Calculated properties

CuPt-ordered InAlP2 (space group R3m), (11-20) surface, 4.0 Å film by PBE -> surface energy 0.55 J/m2
HfNb5N6 (space group P-6m2) by r²SCAN -> density of states within about 0.4 eV of the Fermi level 0.225 states/eV per atom
MoN (space group P63/mmc), Ti substituting for Mo (site 1 of 2), 1 in 16 by PBE (remark: doubtful: it includes the strain energy of another functional's geometry) -> substitution energy -3.07 eV
BaCaRe₂H₁₈ (space group P-3m1) by r²SCAN (remark: doubtful: it includes the strain energy of another functional's geometry) -> formation energy -0.30 eV/atom
WMoGe2, (10-10) film, about 8 Å thick, with P for the outermost Ge by PBE -> density of states within about 0.2 eV of the Fermi level 0.819 states/eV per atom
β-GaAlO3 (space group C2/m) by revPBE -> calculated widest gap near the Fermi level 3.178 eV, calculated gap between filled and empty levels 3.178 eV; vs experimental value: GaAlO3 (alloy, R-3c): band gap = 6.45 eV (film, XPS energy-loss onset)
ordered Zr₀.₅Hf₀.₅O₂ (space group P2/c) by PET-OMat-S+D3(BJ) (machine-learned potential) -> volume 14.2 Å³/atom
InSbSeTe2 (space group R3m), sheet, 2 layers by PBE+D3(BJ) -> ionization energy 5.23 eV
Bi₂Sb₂SeTe₅ (space group Pm), 2D sheet, 1 layer by PBE+D3(BJ) (remark: doubtful) -> hole mass (harmonic mean over directions) 0.587 m_e
zinc-blende Si₀.₅Ge₀.₅ (space group F-43m), (110) facet, 7.9 Å film, hydrogen-capped by PBE -> surface energy relative to the bulk and H2 molecules 0.228 J/m²
InGa3Sb3As (space group Amm2) by PBE+D3(BJ) -> highest zone-centre vibration of the computed cell 233.0 cm⁻¹
K₃NaTe₂O₈ (space group P-3m1) by LDA (remark: doubtful: it includes the strain energy of another functional's geometry) -> formation energy -1.64 eV/atom
Sn₂SiGe₃ (space group P3m1), P-for-Ge substitution (next to 1 Si and 3 Sn), 1 in 12 by r2SCAN+SOC (remark: doubtful: it includes the strain energy of another functional's geometry) -> substitution energy 0.20 eV
epsilon-dititanium nitride (space group P4₂/mnm), (001) facet, 4.5 Å film by PBEsol -> density of states within about 0.2 eV of the Fermi level 1.064 states/eV per atom
Mo2S3Se (space group P21/m), sheet, 2 layers by r2SCAN+D3(BJ) -> hole mass (harmonic mean over directions) 0.954 m_e
C2As2Te (space group P-3m1), Se substituting for Te, 1 in 7 by PBE+D3(BJ) -> density of states within about 0.4 eV of the Fermi level 0.244 states/eV per atom
Al₃P₂As (space group P3m1), neutral missing As atom, 24-atom cell by r²SCAN (remark: doubtful: the moment doesn't fit the electron count, so bands are partly filled on this k-mesh) -> calculated widest gap near the Fermi level 0.690 eV, calculated gap between filled and empty levels 0.000 eV
TiMo4 (space group Fmmm), (010) surface, 4.5 Å film by PBE -> mean distance to the nearest neighbour 2.563 Å, distance between the film's outermost nuclei 2.328 Å, shortest distance between two atoms 2.489 Å
potassium hydride (space group Fm-3m), (110) facet, 11.9 Å film by LAK -> electron affinity 0.60 eV
CaCo₂S₄ (space group Fd-3m) by LDA -> hole mass (harmonic mean over directions) 1.494 m_e
BaMg₂Tl (space group Fm-3m) by PET-OMat-S (machine-learned potential) (remark: without LO-TO splitting) -> highest zone-center phonon frequency 176 cm-1
Ti₂IrPdSi₄ (space group Pm), neutral Si self-interstitial, 32-atom cell by r²SCAN -> largest shift of a host atom 1.227 Å
Cs₂NbSbO₆ (space group Fm-3m) by r²SCAN -> density 6.857 g/cm³, mean distance to the nearest neighbour 2.222 Å, lattice constant a 8.235 Å, mean distance from Sb to its 6 nearest neighbours 2.070 Å, mean distance from Nb to its 6 nearest neighbours 2.047 Å
PtAgCuZn (space group Pmm2) by PBEsol (remark: without LO-TO splitting) -> highest zone-center phonon frequency 203 cm-1
wurtzite mercuric telluride, (10-10) facet, 12.0 Å film by r²SCAN -> calculated smallest direct gap 0.618 eV; vs experimental value: bulk HgTe (F-43m): band gap = 0 eV (a semimetal, at an unstated temperature)
cobalt antimony sulfide (space group P2₁3), neutral S-on-Co antisite, 24-atom cell by PBE -> mean outward shift of the defect site's first shell of neighbours 0.231 Å, largest shift of a host atom 0.278 Å
NbW₂CN₂ (space group P3m1), neutral missing N atom (next to 6 W), 24-atom cell, from the pure elements by PET-OMat-S (machine-learned potential) -> formation energy 1.57 eV
InGaAlP3 (space group Imm2), (010) surface, 5.9 Å film by BLYP+D3 (remark: doubtful: it includes the strain energy of another functional's geometry) -> surface energy 1.00 J/m2
FeCoB (space group Fmmm), neutral Co-on-Fe antisite, 36-atom cell, from the pure elements by PBEsol -> formation energy 0.15 eV
cadmium(II) chloride (space group R-3m), 2D sheet, 4 layers by r²SCAN -> ionization energy 8.31 eV
cesium tetrachloropalladate(II) (space group P4/mmm) by PET-OMAD-S (machine-learned potential) -> volume 35.9 Å³/atom; vs experimental value: volume = 36.76 Å³/atom (diffraction)
MoGeSi (space group I4mm) by PBEsol -> lattice constant a 3.246 Å, lattice constant c 8.013 Å, density 7.737 g/cm³, mean distance to the nearest neighbour 2.619 Å, shortest distance between two atoms 2.617 Å